Calculated properties

Within PET-OMat-S (machine-learned potential), MgSiO3 (R32, No. 155) is found to have a C44 of 116.5 GPa, a polycrystalline Poisson's ratio ν (Hill average) of 0.257, a longitudinal acoustic velocity (polycrystalline average) of 9.807 km/s, an isotropic aggregate VS of 5.612 km/s and a Debye characteristic temperature from elastic data of 894.2 K. When MgSiO3 (Pbca) is measured, the Poisson's ratio is 0.215 (295 K, Voigt-Reuss-Hill average of measured elastic constants). When MgSiO3 (bridgmanite, Pnma) is measured, the longitudinal speed of sound is 10.94 km/s. When MgSiO3 (enstatite, Pbca) is measured, the Debye temperature is 731 K (298 K, from elastic constants, from room-temperature elastic moduli). When MgSiO3 (perovskite, Pnma) is measured, the transverse speed of sound is 6.58 km/s (298 K).
BaAg3Si (I4mm) was studied in DFT-PBEsol, where its C33 equals 93.35 GPa, its C44 equals 19.74 GPa, its polycrystalline Poisson's ratio ν (Hill average) equals 0.360, its longitudinal acoustic velocity (polycrystalline average) equals 3.635 km/s, its isotropic aggregate VS equals 1.699 km/s and its Debye characteristic temperature from elastic data equals 202.4 K.
Within PET-OMAD-S (machine-learned potential), Na2CdGeTe2Se2 (C2) is found to have a softest optical mode frequency at q = 0 (negative if unstable) of 53.68 1/cm.
Within hybrid DFT (HSE06), ordered Sc0.5In0.5N (P-4m2, No. 115) (ε = +1.5% along [001], all other strain components zero) is found to have a calculated smallest valence-to-conduction band gap at the same k-point of 2.828 eV.
Within GFN1-xTB (tight binding), ordered Ga0.5Al0.5P (P3m1, No. 156) (under uniaxial strain of +1% in the [11-20] direction) is found to have an average volume per atom of 22.0 Å^3/atom.
Within hybrid DFT (HSE06), YNi2Cu4 (I4/mmm) (remark: without LO-TO splitting) is found to have a highest optical phonon frequency at Γ of 267 1/cm.
Within PET-OMat-S (machine-learned potential), Mg2CdZn2Se5 (R3m) (+1.5% biaxial strain in the (0001) plane) is found to have an energy relative to the unstrained structure of 3.251 meV/atom and an average in-plane stress (tensile positive) of 1.311 GPa.
Within hybrid DFT (HSE06), MgCdZnMoO6 (R3, No. 146) (remark: doubtful: it includes the strain energy of another functional's geometry) is found to have a formation enthalpy of -1.81 eV atom⁻¹.
Within PBEsol+DMFT, Fe6Ir2RhAu3 (C2/m, No. 12) is found to have a largest screened d-shell local moment in the paramagnetic phase of 2.674 μ_B and a highest instantaneous on-site magnetic moment of the d electrons of 2.865 μ_B.
Within r²SCAN-L, MgPdZn2 (I4/mmm, No. 139) is found to have an average volume per atom of 15.0 Å^3/atom.
Within DFT (r2SCAN), ordered In0.5Ga0.5As (Cm, No. 8) is found to have a shortest In nearest-neighbour distance of 2.597 Å and a longest In bond length in the first coordination shell of 2.651 Å.
Within OFR2, half-Heusler TiIrAs is found to have a harmonic mean of the directional hole effective masses of 0.404 m₀.
Au2Ga2Se3Te (C2) was studied in DFT (r2SCAN), where its calculated smallest valence-to-conduction band gap at the same k-point equals 0.500 eV.
Hf2SSe3 (C2/m) was studied in M06-SX, where its calculated band gap equals 1.44 eV. In experiments on Hf2SSe3 (alloy, P-3m1), the band gap is 1.35 eV (300 K, optical absorption edge).
Within PET-OMat-S (machine-learned potential), PtNi2Al3 (P4/mmm, No. 123) is found to have a formation enthalpy of -0.74 eV atom⁻¹.
Rh3Al5 (P4mm, No. 99) was studied in MS-B86bl, where its formation enthalpy equals -0.55 eV atom⁻¹.
Within DFT-PBEsol, PtPd3Mn4 (I4/mmm, No. 139) is found to have an average volume per atom of 13.9 Å^3/atom.
Within DFT-PBEsol, Cu3NbSe3Te (R3m, No. 160) is found to have an average volume per atom of 22.6 Å^3/atom.
Within DFT (r2SCAN), YIn2BiSeS3 (Pm) (remark: doubtful: the cells may differ in a second way, such as a distortion that only some of them made, so their differences needn't come from the stated change) is found to have a direction-averaged optical dielectric constant of 9.803.
Within DFT (r2SCAN), ordered Mg0.4Cd0.4Hg0.2Te (R3m, No. 160) (pressurized to 3 GPa) is found to have an average volume per atom of 32.5 Å^3/atom.
Within r²SCAN+rVV10, MoSbF6 (R-3, No. 148) is found to have a total magnetic moment per atom of 0.38 Bohr magnetons per atom.
MgCd2Zn3Te6 (Cm, No. 8) was studied in DFT-PBEsol, where its isotropic aggregate VS equals 1.783 km/s and its Debye characteristic temperature from elastic data equals 189.8 K.
Ca2LaTaO6 (R-3, No. 148) ((0001) biaxial strain, ε = -0.8%) was studied in DFT (r2SCAN), where its static εr equals 28.4. When unstrained Ca2LaTaO6 (P21/c) is measured, the static permittivity is 23 (ceramic, at microwave frequency).
Within hybrid DFT (HSE06), Ni2In3 (P-3m1, No. 164) is found to have a calculated band gap of 0.00 eV.